First-principles data

Crystal & Space group & System & Method & Result & measured \\
\hline
Be$_{3}$Sb$_{2}$P$_{4}$ & No. 166 & - & r2SCAN+rVV10 & magnetic moment per atom 0.00 μ_B/atom & - \\
ZrSi6 & R-3m & - & r2SCAN meta-GGA & calculated VBM–CBM gap 0.00 eV & - \\
La3Ni2O7 & Cmcm & - & HSE06 hybrid DFT & calculated VBM–CBM gap 1.96 eV & - \\
Na$_{7}$TaMo$_{4}$Tc$_{3}$O$_{24}$ & No. 1 & - & r2SCAN+U & cell volume per atom 11.5 A^3/atom & - \\
MgFe$_{5}$As$_{6}$ & No. 11 & - & r2SCAN meta-GGA & compression modulus 68 GPa & - \\
B$_{6}$As (boron subarsenide) & No. 53 & - & HSE06 hybrid DFT & calculated VBM–CBM gap 1.70 eV & B6As (R-3m): band gap 3.37 eV (294 K, photoluminescence) \\
Fe$_{2}$O$_{3}$ (diiron trioxide) & No. 51 & couplings: orders-hse06, transition: Néel, kelvin: 300 & UppASD on a fit to orders in HSE06 & highest magnon frequency at 300 K 36.2 THz; spectral width of the highest-frequency magnon peak at 300 K 2.0 THz; Néel temperature T$_{N}$ adopted in atomistic spin dynamics (ASD) 1118 K & - \\
Sc2NiCu & Amm2 & - & r2SCAN meta-GGA & compression modulus 95 GPa & - \\
ThTi$_{6}$N$_{2}$ & No. 18 & - & r2SCAN meta-GGA & cell volume per atom 15.7 A^3/atom & - \\
BiP$_{2}$O$_{6}$F & No. 2 & - & r2SCAN+rVV10 & E$_{f}$ -2.26 eV per atom & - \\
CaMgTe$_{2}$ & No. 166 & - & diffusion Monte Carlo on cohesion (with LDA's fixed nodes, against r2SCAN+rVV10) & diffusion Monte Carlo correction to the cohesive energy -0.13 eV per atom & - \\
Fe2TiSi & Cmcm & - & r2SCAN meta-GGA & magnetic moment per atom 0.00 μ_B/atom & - \\
V3Ni2N & P4132 & - & r2SCAN meta-GGA & density 7.34 g/cm³; energy above the convex hull of competing phases 53 meV/atom; cohesive energy per atom 5.30 eV per atom; density of states at the Fermi energy 0.94 per eV per atom & - \\
Ta$_{3}$N$_{4}$ & No. 38 & - & r2SCAN meta-GGA & density 13.69 g/cm³; energy above the convex hull of competing phases 45 meV/atom; cohesive energy per atom 7.41 eV per atom; density of states at the Fermi energy 0.19 per eV per atom & - \\
PtV$_{4}$N$_{3}$ & No. 194 & - & r2SCAN meta-GGA & magnetic moment per atom 0.00 μ_B/atom & - \\
Sc2MoO6 & Pbcn & no spin & r2SCAN meta-GGA & cell volume per atom 11.5 A^3/atom & - \\
MnVO$_{3}$ & No. 9 & - & r2SCAN+U & energy of the lowest non-altermagnetic order relative to the lowest altermagnetic order -5.0 meV per magnetic atom & - \\
Ba$_{2}$O(O$_{2}$) & No. 194 & - & r2SCAN meta-GGA & cell volume per atom 20.0 A^3/atom & - \\
SiBr (silicon monobromide) & No. 164 & - & diffusion Monte Carlo on cohesion (with LDA's fixed nodes, against r2SCAN) & diffusion Monte Carlo correction to the cohesive energy 0.08 eV per atom & - \\
GaTiO$_{3}$ & No. 162 & without spin polarization & r2SCAN+U & cell volume per atom 13.4 A^3/atom & - \\
KCu2F6 & Ima2 & - & r2SCAN+rVV10 & calculated VBM–CBM gap 0.00 eV & - \\
Ba5CAs2 & I4/m & - & r2SCAN meta-GGA & magnetic moment per atom 0.04 μ_B/atom & - \\
VO (vanadium(II) oxide) & No. 59 & - & r2SCAN+rVV10 & site magnetic moment (max.) 2.03 μB; saturation magnetization 0.00 T; E(lowest non-FM order) − E(FM) -476.6 meV per magnetic atom & - \\
MnTiO$_{4}$ & No. 109 & - & r2SCAN meta-GGA & magnetic moment per atom 0.00 μ_B/atom & - \\